Calculated properties

With r²SCAN, we obtain for an ultrathin sheet of Hf3Se5Te an E_vac − E_CBM of 4.87 eV.

With HSE, we obtain for the (11-20) surface of In2AsSb (P3m1) (8.9 Å film) a calculated E_gap of 1.60 eV. As measured, InAs0.50Sb0.50 (alloy, zinc blende, F-43m) has a band gap of 0.11 eV (film, 5 K, magneto-infrared transmission).

Calculations on the (11-20) surface plane of NaBiS2 (sodium bismuth disulfide) (R-3m, rhombohedral) (film thickness 8.1 Å) with revPBE (remark: doubtful: it includes the strain energy of another functional's geometry) yield a surface formation energy of 0.28 J/m2.

Calculations on ordered Hf0.5Ti0.5O2(1 0 0) surface (C2/m, monoclinic) (film thickness 5.1 Å) with MACE-MPA-0 (machine-learned potential) yield a surface formation energy of 0.89 J/m2.

With DFT-LDA, we obtain for BaTiO3 (Pm-3m) a ⟨ε_∞⟩ of 6.775, a directionally averaged long-wavelength refractive index of 2.603 and a double refraction (n_e − n_o) of 0.000. As measured, BaTiO3 (Pm-3m) has a refractive index of 2.4 (cubic, single crystal, approximate, above Curie point, interferometry). As measured, BaTiO3 (P4mm) has an electronic permittivity of 5.8 (square of refractive index) and a size of the birefringence of 0.097 (single crystal, at 450 nm).

With GGA-PBE, we obtain for CuPt-ordered In0.5Ga0.5Sb(11-20) surface (film thickness 6.6 Å) a work function of 4.55 eV.

With GGA-PBE, we obtain for dhcp palladium(10-10) surface (film thickness 7.1 Å) (remark: doubtful: it includes the strain energy of another functional's geometry) a surface formation energy of 1.51 J/m2. In the lab, Pd (fcc, Fm-3m) shows a mean surface energy of 2.1 J/m².

With SevenNet-l3i5 (machine-learned potential), we obtain for Y3InAlN5 (Imm2) an ω_max(Γ) of the simulation cell of 624.1 cm⁻¹.

With GGA-PBE, we obtain for Ti2WSi6(0 0 1) surface (C2/m, monoclinic) (film thickness 9.1 Å) (remark: doubtful: it includes the strain energy of another functional's geometry) a surface formation energy of 1.75 J/m2.

Calculations on ilmenite-type magnesium metagermanate (R-3, rhombohedral) with r²SCAN (remark: doubtful: it includes the strain energy of another functional's geometry) yield an E_f of -2.40 eV atom⁻¹. Measurements on MgGeO3 (phase not stated) find a formation enthalpy of -1208.3 kJ/mol (298 K).

Calculations on a neutral oxygen-site vacancy in RbLi6BiO6 (R-3m, rhombohedral) (simulation box of 28 atoms) with HSE06@PBE yield a calculated energy gap between occupied and unoccupied states of 1.604 eV.

With MACE-MPA-0 (machine-learned potential), we obtain for an oxygen dopant on a nitrogen site in BaSrNBr (R3m, rhombohedral) (1 in every 7 substituted) a substitutional energy of -3.55 eV.

With r2SCAN+D3(BJ), we obtain for an ultrathin sheet of tetragonal bismuth(III) oxybromide (P4/nmm, tetragonal) (1L nanosheet) an ionisation energy of 7.56 eV. When BiOBr (P4/nmm) is measured, the ionisation energy is 5.94 eV (as-prepared powder, UPS).

With GGA-PBEsol, we obtain for a tin dopant on an antimony site in a sheet of ordered BiSbSe0.5Te2.5 (1 in every 4 substituted) a lattice parameter along the a axis of 4.250 Å, a unit cell dimension b of 7.341 Å, a distance between the outermost atomic planes of 7.461 Å, an average distance from the dopant site to its 6 nearest neighbors of 3.000 Å and a relative variation of the area per atom of 0.134 %.

Calculations on a lead dopant on a gallium site in AlInGaPSb2 (P21, monoclinic) (1 in every 4 substituted) with r²SCAN yield a lattice parameter along the a axis of 6.136 Å, a unit cell dimension b of 6.134 Å, a c lattice constant of 9.624 Å, an average distance from the dopant site to its 4 nearest neighbors of 2.924 Å and a change in average atomic volume of 3.198 %.

With MACE-MPA-0 (machine-learned potential), we obtain for Cu3Au-type MnPt3(1 1 1) surface (film thickness 6.8 Å) a surface formation energy of 1.64 J/m2.

Calculations on a sheet of MoSeTe (P-3m1) (4 layers) with PBE+D3(BJ) yield an E_vac − E_CBM of 3.71 eV.

With GGA-PBEsol, we obtain for SrCd2As2(0001) surface (P-3m1, trigonal) (film thickness 14.7 Å) an average nearest-neighbour interatomic distance of 2.756 Å, a slab thickness between the outermost nuclei of 12.31 Å and a minimum nearest-neighbour distance of 2.614 Å.

Calculations on a chlorine dopant on a sulfur site (site 3 of 5) in ordered Cd0.8Hg0.2S (Cm, monoclinic) (1 in every 15 substituted) with SevenNet-0 (machine-learned potential) yield a substitutional energy of -0.81 eV.

With GGA-PBEsol, we obtain for ordered BeTe0.75Se0.25 (P-43m, cubic) a ⟨ε_∞⟩ of 7.314, a directionally averaged long-wavelength refractive index of 2.704 and a double refraction (n_e − n_o) of 0.000.

With SevenNet-l3i5 (machine-learned potential), we obtain for Sb substituting for Cd in CdZn3Se4 (P-43m) (1 in 4) a substitutional energy of 1.63 eV.

Calculations on LaSH(1 0 0) surface (P4/nmm, tetragonal) (film thickness 8.1 Å) with revPBE+D3(BJ) yield an ionisation energy of 3.96 eV.

Calculations on an ultrathin sheet of ordered In0.5Ga0.5S (R3m, rhombohedral) (1L nanosheet) with vdW-DF yield a cleavage energy E_cl of 0.25 J/m2.

With r²SCAN, we obtain for TiIrSi2(0 1 0) surface (Pmc21, orthorhombic) (film thickness 4.6 Å) a work function of 4.89 eV.